[r²SCAN] NaIn3P2Te2 in No. 115: volume = 31.3 Å³ per atom
[PBEsol] CdSnZnSe3 in No. 156: volume = 22.2 Å³ per atom
[PBEsol] lead metaniobate (PbNb2O6) in No. 51: volume = 14.2 Å³ per atom [measured: PbNb2O6 (R3m): volume 13.62 Å³/atom (diffraction)]
[r²SCAN] Y2ScAlO6 in No. 12: volume = 11.3 Å³ per atom
[HSE06] Sr2HfTiO6 in No. 123: volume = 12.9 Å³ per atom
[MACE-MPA-0 (machine-learned potential)] SrSO in Imm2 (remark: doubtful: it relaxed to a cell whose proportions differ from the given one's by over 8%): volume = 21.9 Å³ per atom
[MACE-MPA-0 (machine-learned potential)] HfFeAl5 in No. 123, -3.6% biaxial strain parallel to (110): volume = 15.2 Å³ per atom
[EAM (force field)] Ni7Mg in No. 225, -0.5% biaxial strain parallel to (001): volume = 12.6 Å³ per atom
[PET-OMat-S (machine-learned potential)] Ti3CoS6 in R-3: volume = 16.7 Å³ per atom
[PBEsol] DyHO2 in No. 11: volume = 10.8 Å³ per atom
[PBEsol] Hf7AlN2 in No. 225: volume = 17.3 Å³ per atom
[r²SCAN] Ti4Ru3 in No. 148: volume = 14.7 Å³ per atom
[MACE-MPA-0+D3(BJ) (machine-learned potential)] C16H4F10N4 in No. 2, under an applied pressure of 4 GPa: volume = 9.2 Å³ per atom [measured: C16H4F10N4 (P-1) at ambient pressure: volume 10.82 Å³/atom (100 K, diffraction)]
[r²SCAN] Cu3Ag3In2 in No. 166, +3% biaxial strain parallel to (10-10): volume = 16.5 Å³ per atom
[CHGNet 0.3.0 (machine-learned potential)] Ca3W2O7 in No. 139: volume = 13.8 Å³ per atom
[r²SCAN] Pd6BiAs in R-3m, -0.75% uniaxial strain along [0001]: volume = 16.4 Å³ per atom